Simulation summary

formula, symmetry, system, method, remark, result, lab value
CsC4Bi, "P-3m1, #164", -, PBEsol, -, total magnetic moment per atom 0.00 Bohr magnetons per atom, -
GaGeSe, "R-3m, #166", -, "an optimally tuned hybrid (PBE-based, with a spin-orbit correction)", -, "offset of the lowest direct gap above the band gap, calculated with the optimally tuned hybrid 0.00 eV", -
LaZn2Al2, "I4/mmm, #139", pair: Al Zn, "PET-MAD, in a cluster expansion on structures that the potential relaxed and DFT didn't", -, order–disorder temperature TOD from a cluster expansion (CE) of ML-potential energies 880 K; antisite fraction at 1000 K from an MLIP-based cluster expansion 23.6 %; energy of ordering from the cluster expansion of a machine-learned force field 43 meV/atom, -
ordered In0.5Ga0.5Cl2, "Pnna, #52", -, r2SCAN+rVV10, -, density 3.18 g/cm³; energy relative to competing phases -16 meV/atom; E_coh 3.13 eV per atom, -
RaSiO3, "Cmc2_1, #36", -, r2SCAN, -, static k value 9.2, -
Hg5As2I4, "I-4, #82", carriers: electrons, "PBEsol, with HSE06's band energies", -, "acoustic-mode share of the resistance to electron transport, to the nearest 5 percent 5 %; electron density-of-states effective mass (HSE06) 0.14 mₑ", -
Rb2LiAlH6, "Fm-3m, #225", -, BSE on r2SCAN, -, linear dichroism at the Li 1s absorption edge 0.000 Mb; BSE core-exciton binding energy of the first Li K-edge peak 0.6 eV, -
ReBe2, Fd-3m, -, PBEsol, -, E_f -0.36 eV per atom, -
CuAlP4, "P4_3, #78", -, r2SCAN, without LO-TO splitting, maximum zone-center phonon frequency (no LO-TO splitting) 483 cm^-1, -
Na3VSeS3, "Cmc2_1, #36", -, HSE06, -, calculated lowest direct bandgap 1.69 eV, -
La2MgO4, Cmce, -, LDA, -, total magnetic moment per atom 0.00 Bohr magnetons per atom, -
Ba2MgMoO6, "Fm-3m, #225", -, r2SCAN+U, -, E_f -2.87 eV per atom, -
LiTaO2F2, "I-4m2, #119", -, HSE06, -, calculated bandgap energy 3.96 eV, -
CoCuBe2, "P4/mmm, #123", -, "phonons alone in r2SCAN, at 300 K", -, "electron λ_mfp (300 K, r2SCAN) 17.3 nm", -
BaICl, Pnma, -, r2SCAN, -, E_f -2.57 eV per atom, -
Ba7NiGe, "P-6m2, #187", -, r2SCAN, -, density 3.86 g/cm³; E_coh 2.70 eV per atom; DOS at EF 0.707 per eV per atom, -
LiGeBr3, "R3c, #161", -, DD-RSH-CAM with spin-orbit coupling, -, calculated excess of the smallest direct bandgap over the fundamental bandgap at the DD-RSH-CAM level 0.00 eV, -
Rb2Cd2W3O12, "R3, #146", -, r2SCAN, -, total magnetic moment per atom 0.00 Bohr magnetons per atom, -
Lu2Zr3O9, "P-1, #2", -, "r2SCAN, of the electrons alone, at long wavelengths", -, real part of the refractive index 2.135; refractive index anisotropy (Δn) 0.029, -
rhombohedral KIO3, -, -, G0W0 with spin-orbit coupling, -, calculated bandgap energy 4.16 eV, "KIO3 (P1): optical gap 4.02 eV (single crystal, 298 K, optical absorption edge)"
Ca2ZnMoN4, "I-4, #82", -, "r2SCAN with independent particles and HSE06's gap, at long wavelengths", -, zero-frequency birefringence at the independent-particle level 0.021; n(0) (IPA) 2.40, -
LiNdTi2O6, "R3, #146", -, r2SCAN, without LO-TO splitting, maximum zone-center phonon frequency (no LO-TO splitting) 830 cm^-1, -
HgGaBSe4, "Pc, #7", -, r2SCAN+rVV10, -, cell volume per atom 22.3 A^3/atom, -
CaMg2GaN3, Cm, -, r2SCAN, -, ε∞ 5.32; frequency of the softest optical mode at the Brillouin-zone center 86 cm^-1; wavenumber of the highest vibrational mode at the Brillouin zone center with TO–LO splitting 824 cm^-1; average polar-mode frequency ⟨ω⟩ 120 cm^-1, -
SrCaNCl, "R3m, #160", -, r2SCAN, -, E_f -1.74 eV per atom, -
3R-ZrCl2, -, -, r2SCAN, -, electron effective mass m* 0.84 mₑ, -
ZrZnInAl, P4/mmm, -, r2SCAN, -, cell volume per atom 18.4 A^3/atom, -
TmOCl, "R-3m, #166", -, vdW-DF-cx, -, E_f -3.33 eV per atom, "formation enthalpy -994.6 kJ/mol (powder, 298 K, oxide melt drop solution calorimetry)"
IrTe3, "P-31m, #162", -, rev-vdW-DF2, -, cell volume per atom 27.6 A^3/atom, -
RbBiF4, "Cmc2_1, #36", -, r2SCAN, -, total magnetic moment per atom 0.00 Bohr magnetons per atom, -
RbBeAs, "C2/m, #12", -, HSE06, -, E_f -0.48 eV per atom, -
Th3P4-type La3S4, -, -, "PBEsol, at 300 K with vibrations", -, mean atomic volume at T = 300 K from the PBEsol functional with lattice vibrations 23.11 A^3/atom, volume 23.76 Å³/atom (diffraction)